PBEsol predicts that Cd substituting for In in CuAu-ordered AlInAs2 in P-4m2 (under +2.4% of biaxial strain in the (001) plane (on the ordered crystal's own axes), 25% Cd) has a lattice constant a of 4.258 Å, a lattice constant c of 5.699 Å, a mean distance from the doped site to its 4 nearest neighbours of 2.608 Å and a change in volume per atom of -0.093 %. rVV10 predicts that a two-dimensional crystal of monoclinic MoReS3Se in Pm, No. 6 (1-layer-thick film) has a calculated band gap of 0.00 eV. HSE06 predicts that a two-dimensional crystal of InGaS2 (remark: doubtful) has an electron affinity of 3.98 eV. PBEsol gives a hexagonal ZrMoN2(11-20) slab in P-6m2, No. 187 (7.4 Å thin film) a work function of 3.77 eV. LDA predicts that an orthorhombic WP2(010) slab (16.8 Å thin film) has a work function of 5.14 eV. revPBE gives a neutral S-on-Se antisite (site 1 of 2) in Zn2SeS in P3m1 (32-atom cell) a calculated widest gap near the Fermi level of 1.641 eV and a calculated gap between filled and empty levels of 1.641 eV. MACE-MPA-0+D3(BJ) (machine-learned potential) predicts that chlorine on the sulfur site (site 5 of 5) in triclinic Sn4S5Se3 in P1, No. 1 (1 out of 10) has a substitution energy of -0.81 eV. MACE-MPA-0 (machine-learned potential) predicts that a neutral molybdenum vacancy defect in trigonal WMoS2Te2 in P3m1, No. 156 (24 atoms per supercell, pure elements as reference) (remark: doubtful: it includes the strain energy of another functional's geometry) has a defect formation energy of 2.73 eV. PBEsol gives monoclinic Sc3Al2InN6 in Cm, No. 8 an energy of formation of -1.33 eV per atom. PBE gives the (100) surface of Ta2Ga3 in P4/m (22.4 Å film) a work function of 4.17 eV. LDA predicts that hexagonal TaWSe4 in P-6m2, No. 187 has a density of states within about 0.4 eV of the Fermi level of 0.374 states/eV per atom. HSE06@PBE predicts that a tetragonal LuNbO4(110) slab in I41/amd, No. 141 (7.6 Å thin film) has a calculated band gap of 5.62 eV. LDA gives a monoclinic Ni3Sn4(001) slab in C2/m, No. 12 (5.1 Å thin film) a density of states within about 0.2 eV of the Fermi level of 0.757 states/eV per atom. PBE predicts that a cubic MnZn(110) slab in Pm-3m, No. 221 (12.7 Å thin film) (remark: not the ground state) has a net moment of 1.55 μB per atom. SevenNet-l3i5 (machine-learned potential) predicts that oxygen on the nitrogen site in tetragonal Hf2CN in P4/mmm, No. 123 (1 out of 8) has a substitution energy of -1.33 eV. LDA gives lead on the aluminum site (site 1 of 3) in hexagonal MoAl5 in P6322, No. 182 (1 out of 30) a density of states within about 0.4 eV of the Fermi level of 0.209 states/eV per atom. PBEsol gives cubic Be4NiSi in F-43m, No. 216 (remark: doubtful) a density of states within about 0.4 eV of the Fermi level of 0.239 states/eV per atom. PBEsol gives orthorhombic Ti2CoAuGe2 in Pmn21, No. 31 a calculated gap between filled and empty levels of 0.000 eV. r²SCAN+rVV10 gives a (10-10) film of Ta2NbP3 (about 10 Å thick ({11-20} on the underlying hexagonal axes), with W for the outermost Ta) a work function of 4.65 eV. LDA gives orthorhombic CdZn3O4 in Amm2, No. 38 a volume of 12.9 Å³ per atom. LDA gives tetragonal In5AsSb4 in I-4m2, No. 119 a calculated gap between filled and empty levels of 0.016 eV. PBE+D2 gives a B2 CoAl(110) slab in Pm-3m, No. 221 (18.1 Å thin film) a density of states within about 0.2 eV of the Fermi level of 0.470 states/eV per atom. Measurements on unstrained BaTiO3 (P4mm) find a band gap of 3.1 eV (powder, diffuse reflectance). HSE06 gives orthorhombic BaTiO3 in Cmm2, No. 35 (at a (110) biaxial strain of +2.4%) a calculated widest gap near the Fermi level of 3.240 eV and a calculated gap between filled and empty levels of 3.240 eV. PBE gives tetragonal Sr2HfZrO6 in I4/m, No. 87 (remark: doubtful) a hole mass (harmonic mean over directions) of 2.361 m_e. PBE predicts that NbMoAl6 in P4/mmm has a lattice constant a of 3.833 Å and a lattice constant c of 8.498 Å. LDA gives carbon on the nitrogen site (next to 4 Al and 2 Sc) in orthorhombic Sc3Al2N5 in Immm, No. 71 (with 10% carbon) a calculated widest gap near the Fermi level of 0.288 eV and a calculated gap between filled and empty levels of 0.000 eV. PBEsol+D3(BJ) predicts that a sheet of AlOF in Pmmn (2 layers) has an ionization potential of 8.00 eV. LDA gives phosphorus on the boron site in AlB2-type VB2 (1 out of 16) a density of states within about 0.4 eV of the Fermi level of 0.451 states/eV per atom. LDA predicts that trigonal PbGeCSi in P3m1, No. 156 has a density of states within about 0.4 eV of the Fermi level of 0.101 states/eV per atom. PBE gives orthorhombic Li7Pb2 in Cmmm, No. 65 a density of states within about 0.4 eV of the Fermi level of 0.204 states/eV per atom. PET-OMat-S+D3(BJ) (machine-learned potential) gives monoclinic W2SeS3 in Cm, No. 8 a volume of 18.2 Å³ per atom. PBE predicts that cubic BaPbZrSnO6 in F-43m, No. 216 (remark: doubtful: the cell and its end members may not have kept one structure) has an energy of mixing from Ba2ZrSnO6 and Pb2ZrSnO6 in the Fm-3m structure of -0.659 meV/atom.